Calculations on trigonal Cu11 O6 in P-3m1, #164 with HSE06 hybrid DFT yield a bandgap calculated with the HSE06 hybrid functional of 0.00 eV.
Calculations on orthorhombic Al1 Sb1 Te1 Zn1 in Pmn21, #31 with r²SCAN+rVV10 yield a heat of formation of -0.38 eV/atom.
With r²SCAN+rVV10, we obtain for tetragonal F1 Mn1 O3 Sr2 in P4/nmm, #129 a V/N of 13.6 Å³ per atom.
Calculations on trigonal Al1 H6 Li1 Mg1 in P321, #150 with DD-RSH-CAM yield an offset of the lowest direct gap above the band gap calculated with DD-RSH-CAM of 0.23 eV.
Calculations on cubic H1 Zr1 in Pm-3, #200 with DFT (PBEsol) yield a heat of formation of -0.47 eV/atom.
With r2SCAN meta-GGA, we obtain for AlB2-type YbSi2 a net magnetic moment μ of 0.00 μB/atom.
As measured, BeGeN2 (Pmc21) has a band gap of 4.9 eV (powder, diffuse reflectance). With r2SCAN meta-GGA, we obtain for BeGeN2 in P41212 a calculated minimum direct band gap of 4.10 eV.
Calculations on cubic ordered GdMg0.5Hg0.5 in Fm-3m, #225 with r2SCAN meta-GGA yield a net magnetic moment μ of 3.93 μB/atom.